When Ti3Ta3C4N2 in P4mm is calculated with HSE06, the calculated band gap is 0.00 eV.

When WAu4 in R-3m is calculated with PBEsol, the volume is 16.6 Å³/atom.

When MgY3N in Pmmm is calculated with PET-OMat-S (machine-learned potential), the lowest optical phonon at the zone centre (negative if imaginary) is 102.0 cm⁻¹.

Experimentally, HfN (NaCl type, Fm-3m) has a formation enthalpy of -369.4 kJ/mol, or -1.914 eV/atom. We ran PBEsol on HfN in P63/mmc, #194 and found that its formation energy is -1.85 eV/atom.

We ran PET-MAD-S 1.6 (machine-learned potential) on Na2SnF6 in P-31m, #162 and found that its lowest optical phonon at the zone centre (negative if imaginary) is 57.90 cm⁻¹.

We ran r2SCAN on Cs2K2Na3LiTe4 in Fmm2, #42 and found that its static dielectric constant is 9.3.

When Sc3InAl2N6 in P3m1, #156 is calculated with GW (G₀W₀@HSE06), the calculated band gap is 1.79 eV.

When Rb2CaMgSb2 in P-4m2 is calculated with r²SCANh, the calculated smallest direct gap is 2.084 eV.

In the lab, unstrained CdGeP2 (chalcopyrite, I-42d) shows a band gap of 1.8 eV (298 K). We ran HSE06 on CdGeP2 in P-4m2, #115 (at the lattice parameters of ZnGeP2) and found that its calculated smallest direct gap is 0.796 eV.

When WAsO4 in Amm2, #38 is calculated with HSE06, the formation energy is -1.54 eV/atom.

When IrRh3Cu in Cm is calculated with LDA, the volume is 13.0 Å³/atom.

When NiCu2Ag2 in Cm, #8 is calculated with PET-OMat-S (machine-learned potential), the transverse speed of sound in a polycrystal is 1.746 km/s and the elastic Debye temperature is 244.2 K.

As measured, unstrained Nb2O5 (C2/m) has a volume of 14.64 Å³/atom (diffraction). When Nb2O5 in C2/m (+0.8% uniaxial strain along [100]) is calculated with SOGGA11 (remark: doubtful: it relaxed to a cell whose proportions differ from the given one's by over 8%), the volume is 18.4 Å³/atom.

When TiNbVN3 in Cm, #8 is calculated with PET-OMAD-S (machine-learned potential), the bulk modulus is 285 GPa.

We ran N12 on Sc3Co2Zn in P4/mmm, #123 and found that its volume is 15.8 Å³/atom.

When W2IrNi in Pmm2, #25 is calculated with SevenNet-l3i5 (machine-learned potential), the shear modulus (Hill average) is 69.71 GPa, the Young's modulus (Hill average) is 193.5 GPa, the Poisson's ratio (Hill average) is 0.388, the longitudinal speed of sound in a polycrystal is 4.612 km/s, the transverse speed of sound in a polycrystal is 1.975 km/s and the elastic Debye temperature is 273.3 K.

When LiTlGeF6 in P312 is calculated with r2SCAN, the formation energy is -2.70 eV/atom.

When AlB2N2P in I-4m2, #119 (at a pressure of 10 GPa) is calculated with r2SCAN, the change in volume is -4.083 %.

Measurements on Ca3NBi (cubic Pm3m anti-perovskite, Pm-3m) at ambient pressure find a = 4.888 Å (305 K). When antiperovskite Ca3NBi in Pm-3m, #221 (at a pressure of 1 GPa) is calculated with PBEsol, the lattice constant a is 4.817 Å, the density is 5.100 g/cm³, the mean distance to the nearest neighbour is 2.608 Å, the shortest distance from N to its first shell of neighbours is 2.408 Å, the longest distance from N to its first shell of neighbours is 2.408 Å and the change in volume is -1.630 %.

When In2Ga2P3As in Cmm2, #35 is calculated with PBEsol (remark: doubtful: differences from other cells or methods may come from unequal k-meshes, smearings or other settings), the mean linear thermal expansion coefficient at 300 K is 4.677 10⁻⁶/K and the mean Grüneisen parameter at 300 K is 0.619.

When Sb2S3 in Pmn21, #31 is calculated with optB88-vdW, the lowest optical phonon at the zone centre (negative if imaginary) is 29.25 cm⁻¹.

When PCl3 in P63, #173 is calculated with r²SCAN+D3(BJ) (remark: doubtful), the mean electron effective mass is 1.22 m_e.

When ZrTi2TaN4 in R3m, #160 is calculated with PET-OMAD-S (machine-learned potential), the bulk modulus is 264 GPa.

When Ba2CoAgC in P4/mmm is calculated with HSE06, the bulk modulus is 52 GPa.